First-principles data

compound	space group	system	method	remark	result	experiment
Cd2MgS2Se	P3m1	-	SevenNet-l3i5 (machine-learned potential)	-	atomic volume 26.4 A^3/atom	-
SnSSe	-	sheet, -1.6% biaxial strain in its plane	GGA-PBEsol	doubtful	ionization potential (IP) 6.10 eV	-
Al2InN3	Immm	-	rev-vdW-DF2	doubtful: it includes the strain energy of another functional's geometry	formation energy per atom -0.70 eV atom⁻¹	-
ordered In0.625Al0.375N	P3m1	+1.6% equibiaxial strain in (0001)	GGA-PBE	-	strain perpendicular to the (0001) plane -0.968 %	-
orthorhombic platinum silicide	-	under uniaxial strain of +1% in the [010] direction	GGA-PBE	-	atomic volume 15.4 A^3/atom	unstrained PtSi (Pnma): volume = 14.79 Å³/atom (diffraction)
TiSi2O6	C2	-	r2SCAN meta-GGA	doubtful	conduction-band effective mass 6.64 m_0	-
HgSnCO	R3m	-	r2SCAN meta-GGA	-	min. optical phonon freq. at Γ (imag. as negative) 33.10 cm-1	-
ordered Sn0.5Ge0.5Sb2Te4	Cm	-	GGA-PBEsol	-	average Te-site bond length (first coordination sphere) 3.021 Å	-
B2CS	P3m1	-	DFT-LDA	doubtful: it relaxed to a cell whose proportions differ from the given one's by over 8%	bulk modulus B 174 GPa	-
TiGeSi	Fdd2	-1.6% equibiaxial strain in (001)	PET-OMat-S (machine-learned potential)	-	energy difference ΔE with respect to the unstrained lattice 8.862 meV per atom; average in-plane stress (tensile positive) -6.059 GPa	-
ordered In0.75Al0.25P0.75As0.25	P3m1	uniaxial strain ∥ [0001]: +1.5%, transverse dimensions constant	r2SCAN meta-GGA	-	mh* (harmonic average over directions) 0.206 m_0; energy difference ΔE with respect to the unstrained lattice 2.456 meV per atom; σ (uniaxial, tension positive) 2.117 GPa	-
Li2Si2O5	Ccc2	-	HSE06@PBE	-	calculated Eg 7.08 eV	-
Co2Ag	I4/mmm	-1.2% equibiaxial strain in (001)	GGA-PBEsol	-	magnetic moment 1.06 μB/atom	-
In2GaSb3	P3m1	+1% equibiaxial strain in (0001)	GGA-PBEsol	doubtful	density of states N(E) averaged over approximately EF ± 0.2 eV 0.037 states/eV per atom	-
dinickel silicide	Fm-3m	-	GGA-PBE	-	D_calc 6.417 g/cm3; average nearest-neighbor distance ⟨dNN⟩ 2.304 Å; average Ni-site bond length (10 nearest neighbors) 2.517 Å	Ni2Si (orthorhombic, Pnma): density = 7.23 g/cm³
rocksalt lanthanum phosphide	Fm-3m	-	PBE+D3(BJ)	-	atomic volume 27.0 A^3/atom	volume = 27.34 Å³/atom (diffraction)
Eu3Ir4Ge4	I-43m	-	PBE+U	-	formation energy per atom -0.64 eV atom⁻¹	-
zirconium(IV) sulfide	-	two-dimensional structure, uniaxial Δa/a0 = +0.75%, with a the shortest lattice vector	GGA-PBE	-	min. optical phonon freq. at Γ (imag. as negative) 142.7 cm-1	-
Ge2SiC	Pmm2	-	WC	-	density of states N(E) averaged over approximately EF ± 0.2 eV 0.227 states/eV per atom; ⟨vF⟩ 9.418 10⁵ m/s	-
ZrCoGe2	Pmc2_1	-	GGA-PBEsol	-	D_calc 7.781 g/cm3; average nearest-neighbor distance ⟨dNN⟩ 2.459 Å; lattice constant a 3.004 Å; b lattice parameter 6.812 Å; unit cell dimension c 6.162 Å; average Co-site bond length (6 nearest neighbors) 2.425 Å	-
ordered FeSn0.25Si0.75	R3	under uniaxial strain of +0.5% in the [0001] direction	SevenNet-0 (machine-learned potential)	-	atomic volume 12.6 A^3/atom	-
GaSc5N6	Amm2	-1% equibiaxial strain in (001)	r2SCAN meta-GGA	-	first-shell Sc bond distance (max.) 2.226 Å; strain perpendicular to the (001) plane 1.071 %	-
Sn3ZnO4	R3m	-	rev-vdW-DF2	-	atomic volume 17.0 A^3/atom	-
Ge5C3	P-43m	-	GGA-PBEsol	doubtful	aggregate shear-wave velocity VS 4.094 km s⁻¹; elastic-constant Debye temperature TD 553.6 K	-